Calculated properties

TaIrTe4, sheet by r2SCAN (remark: doubtful: it includes the strain energy of another functional's geometry) => energy of formation -0.4 eV/atom
In5GaAs6 (Cm) by PET-MAD-S 1.6 (machine-learned potential) => volume 27 Å³/atom
Lu₂Ni₁₂P₇ (P6̄) by PBE => net moment 0.0 μB/atom
Fe5B2Ge (I4/mcm) by PET-OMat-S (machine-learned potential) => volume 10 Å³/atom
Pt₂BeAg (Fm3̄m) by PBEsol => volume 14 Å³/atom
NaCl-type gadolinium bismuthide, +1.6% equibiaxial strain in (111) by PBEsol => lattice constant a 6.325 Å, density 9.620 g/cm³, mean distance to the nearest neighbour 3.163 Å, shortest distance from Bi to its first shell of neighbours 3.163 Å, longest distance from Bi to its first shell of neighbours 3.163 Å, strain normal to the (111) plane -1.742 %; vs lab value: unstrained GdBi (Fm-3m): a = 6.295 Å
PbSiGe₂ (Cm), P1 ordered phase, 50% dissimilar pairs by PBE => energy of formation 0.2 eV/atom
manganese sulfide (MnS), atomically thin sheet by LDA => net moment 0.5 μB/atom
argutite (germanium dioxide), -1% equibiaxial strain in (100) by PBE => static permittivity 15; vs lab value: unstrained GeO2 (P42/mnm): static permittivity = 14.5 (single crystal, in the basal plane, infrared reflectance)
RuPdSi₂ (P2₁), fixed RuNiSi₂ cell by rev-vdW-DF2 => theoretical band gap 0.0 eV
Cd4SSeTe2 (C2/m) by LDA => volume 24 Å³/atom
LiNbS₃ (R3c), +0.5% equibiaxial strain in (0001) by PBE => volume 20 Å³/atom
IrPdNi₆Si₈ (Pm) by PBE (remark: doubtful: it includes the strain energy of another functional's geometry) => energy of formation -0.5 eV/atom
CuZnS2 (P3m1) by PET-MAD-S 1.6 (machine-learned potential) => bulk modulus 78 GPa
Mo₆CoIr (Pm3̄), +1.5% equibiaxial strain in (111) by RPBE => net moment 0.2 μB/atom
SrCaHf₂O₆ (I4̄2m), -1.2% equibiaxial strain in (001) by PBEsol => hole mass (harmonic mean over directions) 0.863 m_e